Calculated properties

Task: estimate the OFR2 result for orthorhombic BaVS₃ (remark: doubtful: it includes the strain energy of another functional's geometry).
Answer: formation energy -1.58 eV per atom

Task: estimate the MACE-MPA-0 (machine-learned potential) result for Ti₂V₂C₃N [R-3m].
Answer: formation energy -0.90 eV per atom

Q: What does rVV10 give for C₅H₈BrIN₂OSe [P-1]?
A: The formation energy is -0.31 eV per atom.

Task: estimate the PET-OMat-S (machine-learned potential) result for TiCoCuZn [F-43m].
Answer: formation energy -0.19 eV per atom

Task: estimate the HSE06 hybrid DFT result for LaZnAl₂Ga [I4mm] (remark: doubtful: it includes the strain energy of another functional's geometry).
Answer: formation energy -0.56 eV per atom

Task: estimate the DFT (PBEsol) result for Ti2Se [P63/mmc].
Answer: formation energy -0.78 eV per atom

Q: What does BEEF-vdW give for Na₂LiAg₃C₆ [R32]?
A: The formation energy is 0.28 eV per atom.

Task: estimate the WC result for K2MnGeF6 [R-3] (remark: doubtful: it includes the strain energy of another functional's geometry).
Answer: formation energy -2.58 eV per atom

Task: estimate the r2SCAN meta-GGA result for RbLiZrF₆ [P312].
Answer: formation energy -3.68 eV per atom

Task: estimate the RPA@r2SCAN result for Pb₂Se₃ [R-3m].
Answer: formation energy -0.28 eV per atom

Task: estimate the DFT (PBEsol) result for GdNi₅ [P6/mmm].
Answer: formation energy -0.31 eV per atom
Measurements on it find a formation enthalpy of -165 kJ/mol (powder, direct synthesis calorimetry).

Q: What does PET-OMat-S (machine-learned potential) give for Nb2C [Pnnm]?
A: The formation energy is -0.50 eV per atom.
Measurements on Nb2C (β) find a formation enthalpy of -195 kJ/mol (298.15 K).

Q: What does r2SCAN meta-GGA give for Ba6Ni5O15 [R32]?
A: The formation energy is -2.05 eV per atom.

Q: What does PET-OMAD-S (machine-learned potential) give for ScTaZn₄ [P6₃mc]?
A: The formation energy is -0.16 eV per atom.

Task: estimate the MS-PBEl result for BaMnS₂O₈ [R-3] (remark: doubtful: it includes the strain energy of another functional's geometry).
Answer: formation energy -1.85 eV per atom

Task: estimate the HSE06 hybrid DFT result for Sc₄PtAu₂Ga [R-3m].
Answer: formation energy -0.95 eV per atom

Task: estimate the RPA@r2SCAN result for CsRbBa₂P₂ [P-4m2].
Answer: formation energy -0.72 eV per atom

Task: estimate the AM05 result for Cu₂SiSe₃ [Cc] (remark: doubtful: it includes the strain energy of another functional's geometry).
Answer: formation energy -0.18 eV per atom

Q: What does r2SCAN meta-GGA give for Sn₆Ge₅Si [P3m1]?
A: The formation energy is 0.13 eV per atom.

Q: What does BEEF-vdW give for Fe2Co7Ni3 [Cm] (remark: doubtful: it includes the strain energy of another functional's geometry)?
A: The formation energy is 0.02 eV per atom.

Task: estimate the HSE06 hybrid DFT result for CdHgGe₂P₃As [P1] (remark: doubtful: it includes the strain energy of another functional's geometry).
Answer: formation energy -0.08 eV per atom

Q: What does PET-OMat-S (machine-learned potential) give for PdSnS [Pca21]?
A: The formation energy is -0.48 eV per atom.

Q: What does DFT-LDA give for Ge₇Si [P-43m]?
A: The formation energy is 0.01 eV per atom.

Q: What does DFT (PBEsol) give for In₂Al₃NP₄ [R3m]?
A: The formation energy is -0.33 eV per atom.